Calculated properties

## Al4Ga3P7 in I-4m2, #119
LC-ωPBE results
volume: 19.8 Å³ per atom

## Te3Ti2 in R-3m, #166
r2SCAN+rVV10 results
density: 6.039 g/cm³
mean distance to the nearest neighbour: 2.776 Å
lattice constant a: 3.879 Å
lattice constant c: 30.29 Å
mean distance from the Ti site to its 6 nearest neighbours: 2.821 Å

## Cu3In2Te2 in R-3m
DFT-PBEsol results
elastic constant C33: 87.36 GPa
elastic constant C44: 30.38 GPa
Poisson's ratio (Hill average): 0.266
longitudinal speed of sound in a polycrystal: 2.965 km/s
transverse speed of sound in a polycrystal: 1.675 km/s
elastic Debye temperature: 201.4 K

## C5Si4Sn in I-4, #82
DFT-r2SCAN results
volume: 11.3 Å³ per atom

## W2CrSe4Te2 in P3m1, -1.2% uniaxial strain along [0001]
DFT-HSE06 results
remark: not the ground state; doubtful
computed band gap: 1.19 eV

## LaMg2Zn2 in C2/m, #12
DFT (LDA) results
density of states within about 0.2 eV of the Fermi level: 0.621 states/eV per atom

## Al2NiPt in I-4m2, #119
DFT-PBEsol results
lowest optical phonon at the zone centre (negative if imaginary): 142.4 cm⁻¹
resistivity from phonons at 300 K (in the basal plane): 8.953 μΩ cm
resistivity from phonons at 300 K (along c): 17.05 μΩ cm
electron-phonon coupling constant λ: 0.301
electrons' mean free path at 300 K: 15.50 nm

## magnesium metasilicate post-perovskite, +3.38% shear deformation between [010] and [100]
DFT-HSE06 results
computed smallest direct gap: 7.088 eV
energy relative to the unstrained cell: 2.086 meV/atom
shear stress: 2.428 GPa
experiment: unstrained MgSiO3 (enstatite, Pbca): band gap 8.8 eV (300 K, normal-incidence specular reflectance)

## Ag2HgSe3SiTe in Pmn21, #31
MACE-MPA-0 (machine-learned potential) results
transverse speed of sound in a polycrystal: 1.405 km/s
elastic Debye temperature: 154.5 K

## AlAu2 in C2/m, #12
DFT-r2SCAN results
lowest optical phonon at the zone centre (negative if imaginary): 49.28 cm⁻¹

## AlCoCu in I4mm, #107, under uniaxial strain of -3.6% in the [110] direction
HISS results
computed band gap: 0.00 eV

## Cu2InMg in Fm-3m, #225
DFT-HSE06 results
volume: 15.9 Å³ per atom

## Be4O3S in Amm2, #38, (001) plane strained biaxially by -1%
DFT-r2SCAN results
volume: 8.8 Å³ per atom

## AsB2Sb in R3m, #160, (0001) plane strained biaxially by +2.4%, remaining dimensions unchanged
DFT-HSE06 results
computed band gap: 1.39 eV

## AsPdY in Pnma, #62
DFT-r2SCAN results
lattice constant a: 7.068 Å
lattice constant b: 4.123 Å
lattice constant c: 7.920 Å
density: 7.777 g/cm³
mean distance to the nearest neighbour: 2.717 Å

## Sc2CdGa in Immm
vdW-DF2 results
density of states within about 0.4 eV of the Fermi level: 0.775 states/eV per atom

## Br2I4K2NaRh in C2/m, #12
DFT-r2SCAN results
remark: without LO-TO splitting
highest zone-center phonon: 237 cm⁻¹

## Cl6Li2Re in R-3, #148
DD-r2SCANH results
largest spin moment on one atom: 2.191 μB

## Sb2Se2Te in R-3m, #166, under uniaxial strain of -1% in the [0001] direction
HSE06+D3(BJ) results
computed smallest direct gap: 0.494 eV

## FeLiO3 in R-3, #148
LDA+U results
computed smallest direct gap: 1.536 eV

## Cs2ZnCl2Br2 in I4/mmm
DFT-PBEsol results
bulk modulus: 17 GPa

## O2PdRb2 in Cmc21, #36, keeping the K2PdO2 lattice
DFT-HSE06 results
computed band gap: 3.24 eV

## Na2Rb2SSe in P4mm, #99
DFT-PBEsol results
remark: doubtful
hole mass (harmonic mean over directions): 1.485 m_e

## In4N2PAs in P3m1
DFT-HSE06 results
computed band gap: 0.00 eV

## BaCd2AgGe in I4mm
vdW-DF-C09 results
density of states within about 0.2 eV of the Fermi level: 0.368 states/eV per atom

## Cs4Na2Li2Te3Se in Fmm2
PET-OMat-S (machine-learned potential) results
shear modulus (Hill average): 7.78 GPa
Young's modulus (Hill average): 19.78 GPa
highest zone-centre vibration of the computed cell: 246.2 cm⁻¹
energy of mixing from Cs2NaLiTe2 and Cs2NaLiSe2 in the P-4m2 structure: 6.086 meV/atom
Poisson's ratio (Hill average): 0.272
longitudinal speed of sound in a polycrystal: 2.528 km/s

## SrSc2O4 in Cmcm
HSE06+BSE results
binding energy of the lowest direct exciton: 0.549 eV
refractive index at 589 nm with excitons: 2.052

## Au2InPd in I-4m2, #119
WC results
density of states within about 0.2 eV of the Fermi level: 0.388 states/eV per atom

## HfGeTe in P4/nmm
MS-PBEl results
volume: 20.9 Å³ per atom
experiment: volume 21.22 Å³/atom (diffraction)

## CaLa2Zn3 in P4/mmm, #123
DFT-r2SCAN results
remark: without LO-TO splitting
highest zone-center phonon: 164 cm⁻¹

## indium tantalate (InTaO4) in C2/m, #12
DFT-r2SCAN results
volume: 14.2 Å³ per atom
experiment: InTaO4 (P2/c): volume 11.98 Å³/atom (diffraction)

## BrF2Rb in R-3m, #166
DFT-r2SCAN results
volume: 27.0 Å³ per atom